DFT results

Q: What does r2SCAN give for orthorhombic PtHfO$_4$ (Cmmm)?
A: The V/N is 11.8 Å^3/atom.

Task: estimate the r2SCAN result for orthorhombic YScS$_3$ (Pnma).
Answer: V/N 21.3 Å^3/atom

Q: What does PBEsol give for Na7As3H2 (I4/mmm)?
A: The V/N is 21.9 Å^3/atom.

Task: estimate the r2SCAN result for tetragonal LiPtSi$_4$ (I4/mcm).
Answer: V/N 14.3 Å^3/atom

Task: estimate the r2SCAN+rVV10 result for hexagonal NaBeP (P6$_3$/mmc).
Answer: V/N 16.9 Å^3/atom

Task: estimate the r2SCAN result for tetragonal lanthanum niobate (I4$_1$/amd).
Answer: V/N 16.5 Å^3/atom
In the lab, LaNbO4 (C2/c) shows a volume of 13.95 Å³/atom (diffraction).

Q: What does r2SCAN give for cubic RbKPt (F-43m)?
A: The V/N is 38.1 Å^3/atom.

Task: estimate the r2SCAN result for hexagonal AgGaAl$_6$ (P-6m2).
Answer: V/N 16.2 Å^3/atom

Q: What does r2SCAN give for trigonal LiRhS$_2$ (P-3m1)?
A: The V/N is 15.8 Å^3/atom.

Task: estimate the vdW-DF3-opt2 result for tetragonal KF$_3$ (I4/mcm).
Answer: V/N 15.6 Å^3/atom

Task: estimate the r2SCAN result for hexagonal V$_3$MoP$_4$ (P6$_3$/mmc).
Answer: V/N 14.1 Å^3/atom

Task: estimate the r2SCAN+rVV10 result for LiAlF4 (P3121).
Answer: V/N 13.7 Å^3/atom

Task: estimate the r2SCAN result for tetragonal MnRh$_3$P (P4/nmm).
Answer: V/N 13.9 Å^3/atom

Task: estimate the r2SCAN result for tetragonal RuOsIrBe (P4mm).
Answer: V/N 12.3 Å^3/atom

Q: What does r2SCAN give for cubic Ru$_2$HfIn (Fm-3m)?
A: The V/N is 16.6 Å^3/atom.

Task: estimate the r2SCAN result for orthorhombic La$_2$InSiH$_3$ (Amm2).
Answer: V/N 17.0 Å^3/atom